When GaAlP2 [P3m1] (-1% biaxial strain in the (0001) plane) is calculated with PBEsol, the transverse sound velocity v$_{t}$ of the polycrystalline aggregate is 3.821 km s⁻¹ and the Debye temperature (elastic) is 466.8 K.
We ran PBEsol on rock-salt MgSe and found that its volume is 20.2 Å3/atom.
We ran PBEsol on ZrTaB$_{2}$ [#123] (keeping the ZrTaC$_{2}$ lattice) and found that its electrical resistivity at 300 K is 4.5 μΩ-cm.
When AuSb2 [Pa-3] (at 2 GPa) is calculated with PET-OMAD-S (machine-learned potential), the volume is 24.2 Å3/atom. In the lab, AuSb2 (Pa-3) at ambient pressure shows a volume of 24.60 Å³/atom (diffraction).
When TiTaCN [P4/mmm] is calculated with PBEsol, the Debye temperature (elastic) is 685.3 K.
We ran HSE06 on zinc-blende InP (ε_[001] = +1.5%, uniaxial) and found that its calculated band gap is 1.22 eV. In experiments on unstrained InP (zincblende, F-43m), the band gap is 1.34 eV (300 K, direct).
When BeZnS$_{2}$ [#115] (ε_[100] = +0.5%, uniaxial) is calculated with r2SCAN0, the calculated band gap is 5.03 eV.
When Ag [Fm-3m] is calculated with PBE, the volume is 17.8 Å3/atom. In the lab, Ag (Fm-3m) shows a volume of 17.05 Å³/atom (293 K, diffraction).
We ran GFN1-xTB (tight binding) on C [#166] (at a pressure of 3 GPa) and found that its volume is 8.1 Å3/atom. In experiments on C (Fd-3m) at ambient pressure, the volume is 5.67 Å³/atom (323 K, diffraction).
When B3 AlP is calculated with optB86b-vdW (remark: without LO-TO splitting), the highest-frequency Γ mode without LO–TO splitting is 432 cm⁻¹. In the lab, it shows a zone-centre TO phonon of 439.4 cm⁻¹ (zincblende, single crystal).
We ran PBEsol on L21 YAu$_{2}$In (remark: without LO-TO splitting) and found that its highest-frequency Γ mode without LO–TO splitting is 152 cm⁻¹.
We ran GLLB-SC on CdZnS2 [R3m] and found that its calculated band gap is 2.65 eV.
When RhCuAl [#216] is calculated with r²SCAN, the second-order elastic constant C$_{44}$ is 4.05 GPa, the Drude plasma energy ħω_p averaged over directions is 5.510 eV, the mean ρ$_{0}$ × λ over crystal directions is 10.98 10⁻¹⁶ Ω m², the polycrystalline Poisson's ratio ν (Hill average) is 0.483, the longitudinal wave speed c$_{L}$ in a polycrystal is 4.678 km s⁻¹ and the transverse sound velocity v$_{t}$ of the polycrystalline aggregate is 0.856 km s⁻¹.
We ran PBE on NaCl-type KI and found that its calculated smallest valence-to-conduction band gap at the same k-point is 3.848 eV. Experiment gives it a band gap of 6.2 eV (B1 (NaCl-type)).
We ran PBEsol on L12 YPd$_{3}$ and found that its density of states within about 0.2 eV of the Fermi energy is 0.585 states/eV per atom, its average Fermi velocity is 4.062 10⁵ m/s, its isotropic shear modulus μ (Hill approximation) is 61.86 GPa, its Hill-averaged Young's modulus is 162.7 GPa, its second-order elastic constant C$_{11}$ is 202.9 GPa and its second-order elastic constant C$_{12}$ is 118.3 GPa.
We ran PET-OMAD-S (machine-learned potential) on InGaSbP$_{3}$ [#156] and found that its bulk modulus B$_{0}$ is 52 GPa.